We ran vdW-DF3-opt2 on tetragonal MgCo2P2 in I4/mmm and found that its volume per atom is 12.7 Å³ per atom.
When trigonal Sc2AlF9 in P-3m1 is calculated with r2SCAN meta-GGA, the volume per atom is 14.7 Å³ per atom.
When orthorhombic Zr2AuZn in Pmmm is calculated with AM05, the volume per atom is 18.4 Å³ per atom.
When trigonal Ga4Al2As5Sb in P3m1 is calculated with PET-MAD-S 1.6 (machine-learned potential), the volume per atom is 23.9 Å³ per atom.
We ran DFT-LDA on triclinic Se5S3 in P1 (under 8 GPa) and found that its volume per atom is 19.7 Å³ per atom.
When CsH2N in Cm (+2% biaxial strain in the (100) plane) is calculated with GGA-PBEsol, the volume per atom is 18.5 Å³ per atom.
We ran SOGGA on rhombohedral In3AlAs4 in R3m and found that its volume per atom is 26.6 Å³ per atom.
We ran r2SCAN meta-GGA on monoclinic Tl2BaSn2Te4 in C2/m ([010] axis strained uniaxially by +1.5%) and found that its volume per atom is 37.4 Å³ per atom.
We ran HSE06 hybrid DFT on orthorhombic Pd2B in Pnnm ([001] axis strained uniaxially by +1%) and found that its volume per atom is 12.6 Å³ per atom. Experimentally, unstrained Pd2B (Pnnm) has a volume of 12.47 Å³/atom (diffraction).
When InGa2P2Sb in Imm2 is calculated with PET-OMAD-S (machine-learned potential), the volume per atom is 24.4 Å³ per atom.
We ran GGA-PBEsol on BeHg2Se2Te in Imm2 and found that its volume per atom is 26.0 Å³ per atom.
When trigonal Ir2In3 in P-3m1 is calculated with PET-OMat-S (machine-learned potential), the volume per atom is 19.9 Å³ per atom.
When orthorhombic Sr2ZnO3 in Pnma ((100) biaxial strain, ε = +1%) is calculated with MACE-MPA-0 (machine-learned potential), the volume per atom is 15.3 Å³ per atom.
We ran r2SCAN meta-GGA on tetragonal CsRbCaCl4 in I4mm ((001) biaxial strain, ε = +2.4%) and found that its volume per atom is 35.9 Å³ per atom.
We ran HSE06 hybrid DFT on monoclinic ScGa2AlSb4 in C2/m and found that its volume per atom is 24.3 Å³ per atom.
We ran GGA-PBEsol on tetragonal Sr2STe in P4/mmm and found that its volume per atom is 31.6 Å³ per atom.
We ran PET-OMAD-S (machine-learned potential) on trigonal Ti3VC2As2 in P3m1 and found that its volume per atom is 12.5 Å³ per atom.
We ran GGA-PBEsol on tetragonal TaNb2Si2 in P4/mbm and found that its volume per atom is 15.5 Å³ per atom.
When monoclinic Sc2CuPdAl2 in C2/m is calculated with r2SCAN meta-GGA, the volume per atom is 16.6 Å³ per atom.
We ran HSE06+D3(BJ) on monoclinic InAl3TeSe3 in Cm and found that its volume per atom is 26.3 Å³ per atom.
We ran HSE06 hybrid DFT on Li2LaPd2 in Fmmm and found that its volume per atom is 19.7 Å³ per atom.
When tetragonal Y3Zn2Si in P4/mmm is calculated with GAM, the volume per atom is 22.2 Å³ per atom.
We ran MACE-MPA-0 (machine-learned potential) on tetragonal Ba2SrInN in P4/mmm and found that its volume per atom is 34.4 Å³ per atom.
We ran PET-OMat-S (machine-learned potential) on rhombohedral InGa3BAs5 in R3m and found that its volume per atom is 22.9 Å³ per atom.
When monoclinic Ca4TeSIBr in P2/m is calculated with PET-OMat-S (machine-learned potential), the volume per atom is 29.7 Å³ per atom.
We ran rVV10 on monoclinic Ge3S5Se in Cm and found that its volume per atom is 21.0 Å³ per atom.
When monoclinic Ag2Cu3Al2 in C2/m ([001] axis strained uniaxially by -1%) is calculated with PET-MAD-S 1.6 (machine-learned potential), the volume per atom is 13.9 Å³ per atom.
We ran DFT-LDA on cubic VNiSb in F-43m (under 2.5 GPa) and found that its volume per atom is 15.6 Å³ per atom.
When TaW6 in R-3m is calculated with r2SCAN+D3(BJ)-ATM, the volume per atom is 16.1 Å³ per atom.
When MgS in R3m is calculated with PET-OMat-S+D3(BJ) (machine-learned potential), the volume per atom is 22.2 Å³ per atom. Experiment gives MgS (Fm-3m) a volume of 17.61 Å³/atom (diffraction).
We ran HISS on monoclinic K3RbIn2Sb2 in Pm and found that its volume per atom is 38.1 Å³ per atom.
We ran PET-MAD-S 1.6 (machine-learned potential) on GaScAl3N5 in P1 and found that its volume per atom is 11.4 Å³ per atom.